DFT results

MoRu2Co (P4/mmm) was studied in DFT-PBE, where its density of electronic states g(E) within roughly 0.4 eV on either side of the Fermi level equals 0.911 states/eV per atom.

Within LDA+SOC, a slab model of the (100) surface of WMoSi$_{4}$ (approximately 8 Å in thickness, {001}-oriented in the parent tetragonal frame, arsenic in place of the outermost silicon) is found to have a density of electronic states g(E) within roughly 0.2 eV on either side of the Fermi level of 0.703 states/eV per atom.

Within DFT-PBE, a neutral As-on-P antisite defect (site 1 of 3) in Nb$_{2}$AsP (Cm, #8) (36 atoms/cell) is found to have a mean outward NN displacement Δr around the defect of 0.048 angstrom and a maximum displacement of a host atom from its unrelaxed position of 0.052 angstrom.

Within DFT-PBEsol, the (001) facet of NbW$_{2}$ (I4/mmm, #139) (9.7 Å slab) (remark: doubtful: it includes the strain energy of another functional's geometry) is found to have a surface energy per unit area of 4.63 J m-2.

The (001) surface of Mg6SiSn2 (Immm) (14.0 Å film) was studied in DFT (LDA), where its ionization energy equals 3.99 eV.

A two-dimensional crystal of WSSe (P$\bar{3}$m1, #164) (2 ML) was studied in r²SCAN+rVV10, where its calculated energy gap equals 1.18 eV. In experiments on WSSe (P3m1), the optical gap is 1.89 eV (film, 1 layer, 4 K, reflectance contrast and photoluminescence).

A slab model of the (100) surface of Y$_{2}$Sc$_{3}$N$_{5}$ (~10 Å slab cut parallel to {211} of the cubic parent structure, with Lu occupying the outermost Y sites) was studied in DFT-PBEsol, where its ionization energy equals 3.38 eV.

A two-dimensional crystal of WMoS$_{2}$Se$_{2}$ (Cm, #8) (2 ML) was studied in PBE+D3(BJ) (remark: doubtful), where its E$_{vac}$ − E$_{CBM}$ equals 3.85 eV.

Ga substituting for Zn (site 3 of 4) in CdZn4S4Te (R3m) (8.33% Ga) was studied in DFT-PBE, where its lattice constant a equals 4.018 angstrom, its c equals 50.02 angstrom, its mean dopant–neighbour distance over the 4 closest atoms equals 2.463 angstrom and its volumetric strain based on volume per atom equals 1.699 %.

Ag substituting for V in MnV (Pm-3m) (1 in 16) was studied in DFT-PBEsol, where its energy of substitution equals 3.14 eV.

The (111) facet of W (21.1 Å slab) was studied in spline MEAM (force field), where its surface energy per unit area equals 3.82 J m-2. Experiment gives W (bcc, Im-3m) a mean surface energy of 2.8 J/m².

The (10-10) surface of VSe (P63/mmc) (15.8 Å film) was studied in DFT-PBE (remark: doubtful: it includes the strain energy of another functional's geometry), where its surface energy per unit area equals 0.74 J m-2.

Within DFT-PBE, the (001) facet of rock-salt YN (Fm$\bar{3}$m, #225) (12.1 Å slab) is found to have a calculated energy gap of 0.17 eV. Experiment gives bulk YN (Fm-3m) a band gap of 1.5 eV.

The (111) surface of L12 ScPd3 (Pm-3m) (6.8 Å film) was studied in WC, where its calculated energy gap equals 0.00 eV.

Within DFT (r2SCAN), neutral interstitial H in monazite-type BiAsO$_{4}$ (24 atoms/cell) is found to have a net spin magnetization integrated over the cell of 1 Bohr magnetons and a max. atomic spin moment m$_{s}$ of 0.235 Bohr magnetons.

Within DFT-PBEsol, the (100) facet of Cu$_{6}$Zn (C2/m, #12) (5.1 Å slab) is found to have a mean nearest-neighbour (NN) spacing of 2.477 angstrom, an extent of the slab's atomic coordinates along the surface normal of 4.189 angstrom and a shortest interatomic distance of 2.453 angstrom.

Within vdW-DF-cx, Hf substituting for Zr in Ruddlesden-Popper Ba2ZrO4 (I4/mmm) (1 in 5) is found to have a calculated largest energy gap near the Fermi level of 3.099 eV and a calculated E$_{LUMO}$ − E$_{HOMO}$ of 3.099 eV.

hcp Sc (P63/mmc) was studied in DFT-PBE, where its density of electronic states g(E) within roughly 0.2 eV on either side of the Fermi level equals 1.920 states/eV per atom and its mean carrier speed at the Fermi energy equals 2.427 10⁵ m/s.

Within rev-vdW-DF2, H substituting for O (site 1 of 5) in SnWO5 (Pmma) (10% H) is found to have a lattice constant a of 3.870 angstrom, a cell length b of 3.644 angstrom and a mean dopant–neighbour distance over the 2 closest atoms of 1.954 angstrom.

Ta$_{2}$WMo$_{2}$ (Fmmm, #69) was studied in EAM (force field), where its G$_{Hill}$ equals 100.3 GPa and its isotropic Young's modulus in the Voigt–Reuss–Hill (VRH) scheme equals 264.7 GPa.

Ca$_{6}$As$_{3}$Br$_{2}$Cl (P31m, #157) was studied in PET-OMat-S (machine-learned potential), where its volume per atom equals 31.7 Å^3/atom.

The (110) facet of Fe$_{2}$CoNi (P4/mmm, #123) (6.2 Å slab) was studied in revPBE (remark: doubtful: it includes the strain energy of another functional's geometry), where its surface energy per unit area equals 2.05 J m-2.

Within DFT-PBE, YIn$_{2}$N$_{3}$ (Cmcm, #63) is found to have an E$_{f}$ of -0.38 eV per atom.

The (110) facet of Zr$_{2}$CN (P4/mmm, #123) (13.8 Å slab) was studied in DFT (r2SCAN), where its calculated energy gap equals 0.00 eV.

Cu replacing Zn in Mg$_{3}$ZnO$_{4}$ (C2/m, #12) (site fraction 1/4) was studied in DFT-PBEsol, where its net spin magnetization integrated over the cell equals 1 Bohr magnetons and its max. atomic spin moment m$_{s}$ equals 0.592 Bohr magnetons.

The (111) facet of cubic Mg$_{2}$Sn (15.6 Å slab) was studied in RPBE, where its ionization energy equals 3.21 eV.

Within r²SCAN+rVV10, a two-dimensional crystal of GaS (P$\bar{6}$m2, #187) (layer number N = 1) is found to have a m$_{h}$* (harmonic average over directions) of 3.432 m0.

Within DFT-PBEsol, a neutral Zn vacancy (site 1 of 2) in MgZn$_{4}$O$_{5}$ (Imm2, #44) (30-atom host supercell, chemical potentials taken from the elemental phases) is found to have a formation energy of 5.74 eV.

Al substituting for Si in Ni4GeSi (Pmn21) (1 in 4) was studied in DFT-PBEsol, where its energy of substitution equals 0.12 eV.

Within PBE+D3(BJ), As replacing Pb in Ag$_{5}$Pb$_{2}$O$_{6}$ (P$\bar{3}$1m, #162) (25% As substitution) is found to have a density of electronic states g(E) within roughly 0.4 eV on either side of the Fermi level of 0.098 states/eV per atom.

The (11$\bar{2}$0) facet of AlBNP (P3m1, #156) (6.3 Å slab) was studied in HSE06@PBE, where its calculated E$_{g}$ (direct) equals 2.755 eV.

PtPd2Ni (R3m) was studied in DFT-PBEsol (remark: doubtful), where its net magnetic moment μ equals 0.26 μB per atom.